Computed values

CoIr2Al4 (C2/m) by DFT-r2SCAN => average volume per atom 14.4 Å^3/atom
MgCd$_7$S$_6$Se$_2$ (P3m1) by SevenNet-0 (machine-learned potential) => average volume per atom 26.8 Å^3/atom
CrAgLiO$_4$ (I$\bar{4}$), +1.2% strain applied along the [001] axis by DFT-HSE06 => average volume per atom 15.0 Å^3/atom
CdPtVLi (F$\bar{4}$3m) by DFT (LDA) => average volume per atom 14.2 Å^3/atom
C4H9NO4S (Pc) by rVV10 => average volume per atom 9.4 Å^3/atom; vs lab value: volume 9.66 Å³/atom (133 K, diffraction)
AuCaSb (P6$_3$mc), ε$_{biax}$ = +1.6% in the (10$\bar{1}$0) plane by WC => average volume per atom 24.2 Å^3/atom; vs lab value: unstrained AuCaSb (P63/mmc): volume 23.85 Å³/atom (diffraction)
La7O5F11 (C2) by DFT-PBEsol => average volume per atom 14.9 Å^3/atom
Zr$_3$Hf$_2$N$_4$ (P$\bar{3}$m1), ε$_{biax}$ = +1.5% in the (0001) plane by r2SCAN-L => average volume per atom 13.5 Å^3/atom
Sn3SeSTe (C2/c) by DFT-PBEsol => average volume per atom 27.0 Å^3/atom
IrAsTe (Pmn2$_1$) by DFT-r2SCAN => average volume per atom 20.7 Å^3/atom
C$_{20}$H$_{16}$Br$_2$ (P$\bar{1}$), ε$_{biax}$ = -1.5% in the (001) plane by r2SCAN+D3(BJ) => average volume per atom 10.0 Å^3/atom; vs lab value: unstrained C20H16Br2 (P-1): volume 10.60 Å³/atom (133 K, diffraction)
Li2SrPH (Cmcm) by DFT-PBEsol => average volume per atom 15.8 Å^3/atom
GaB$_2$Sb$_3$ (Imm2) by DFT-r2SCAN => average volume per atom 21.3 Å^3/atom
Ni$_3$Pt$_2$Si$_4$ (P3m1) by PET-OMat-S (machine-learned potential) => average volume per atom 14.2 Å^3/atom
BaScGa2O6 (R-3) by DFT-PBEsol => average volume per atom 14.8 Å^3/atom
TaW6Ru (P4/mmm) by rSCAN => average volume per atom 15.7 Å^3/atom
SnMgPb$_2$S$_4$ (Pmm2) by DFT (LDA) => average volume per atom 22.5 Å^3/atom
CoTiSi (Pnma), ε$_{biax}$ = -2.4% in the (001) plane by DFT-r2SCAN => average volume per atom 12.4 Å^3/atom
NiCo$_7$Pt$_2$ (P3m1), external pressure of 20 GPa by SevenNet-l3i5 (machine-learned potential) => average volume per atom 11.3 Å^3/atom
InSc$_2$YN$_4$ (Pmmm) by PET-OMat-S (machine-learned potential) => average volume per atom 12.8 Å^3/atom
Sn$_5$C$_3$Si$_2$ (Imm2) by DFT-r2SCAN => average volume per atom 20.6 Å^3/atom
C$_{10}$H$_8$BrN$_3$O$_2$ (P2$_1$/m), ε$_{biax}$ = +2% in the (001) plane by r2SCAN+D3(BJ) => average volume per atom 10.9 Å^3/atom; vs lab value: unstrained C10H8BrN3O2 (P21/m): volume 11.20 Å³/atom (250 K, diffraction)
AsO$_2$ (I4$_1$/amd) by PET-OMAD-S (machine-learned potential) => average volume per atom 12.4 Å^3/atom; vs lab value: AsO2 (Pnma): volume 13.63 Å³/atom (diffraction)
Tl$_2$LaAcTe$_3$Se (C2/m), ε$_{biax}$ = +1% in the (001) plane by DFT-HSE06 => average volume per atom 38.7 Å^3/atom
CuFe$_2$Zr$_3$ (Cmmm) by PET-OMat-S (machine-learned potential) => average volume per atom 16.4 Å^3/atom
C$_7$H$_7$IN$_2$O (P$\bar{1}$) by vdW-DF3-opt2 => average volume per atom 11.2 Å^3/atom
CuO (P4$_2$/mmc), ε$_{biax}$ = +2.25% in the (110) plane by PET-OMAD-S (machine-learned potential) => average volume per atom 10.7 Å^3/atom; vs lab value: unstrained CuO (C2/c): volume 10.13 Å³/atom (diffraction)
Zr$_3$HfSTe$_7$ (P3m1), external pressure of 3 GPa by r2SCAN+D3(BJ) => average volume per atom 27.3 Å^3/atom
Rh4LiGaGe2 (P4/mmm) by vdW-DF3-opt2 => average volume per atom 13.3 Å^3/atom
Sn$_2$Pb$_2$SeS$_3$ (I4/mmm) by DFT-r2SCAN => average volume per atom 26.4 Å^3/atom
AlMn (Pm$\bar{3}$m) by DFT-PBEsol => average volume per atom 12.4 Å^3/atom
Cu$_4$Pd$_5$ (I4/mmm), ε$_{biax}$ = +2% in the (100) plane by EAM (force field) => average volume per atom 13.9 Å^3/atom